Calculated properties

Mg3BN3 [#123], at p = 8 GPa; HSE; V/N: 10 A^3/atom [measured: Mg3BN3 (P63/mmc) at ambient pressure: volume 12.46 Å³/atom (diffraction)]
Rh2Ni4AlGe5 [#139]; r2SCAN+rVV10; V/N: 13 A^3/atom
CdZn3S3Se [#25]; r2SCAN+D3(BJ); V/N: 21 A^3/atom
Li2InRhO4 [#10]; r²SCAN; V/N: 10 A^3/atom
SnSi3CGe3 [#156]; GGA-PBEsol; V/N: 20 A^3/atom
Ta4WRu3 [#123]; GGA-PBEsol; V/N: 16 A^3/atom
Sr2Mg3O5 [#71], under uniaxial strain of -0.8% in the [001] direction; HISS; V/N: 13 A^3/atom
CdSiCl6 [#148]; r²SCAN; V/N: 22 A^3/atom
SrZrGe2O7 [#5]; vdW-DF3-opt2; V/N: 14 A^3/atom
Ni9CdIn2 [#164]; MACE-MPA-0 (machine-learned potential); V/N: 13 A^3/atom
AgTaTe3 [#63]; PET-OMat-S (machine-learned potential); V/N: 26 A^3/atom
BaCaO2 [P4/mmm]; PET-OMat-S (machine-learned potential); V/N: 19 A^3/atom
Ga5AlN4As2 [#156]; PET-OMat-S (machine-learned potential); V/N: 15 A^3/atom
2H-InAs, under uniaxial strain of +1.6% in the [0001] direction; r²SCAN; V/N: 29 A^3/atom [measured: unstrained InAs (F-43m): volume 27.79 Å³/atom (diffraction)]
Re3N [#187]; r²SCAN; V/N: 12 A^3/atom
LuScAsTe [#160]; PET-OMat-S (machine-learned potential); V/N: 24 A^3/atom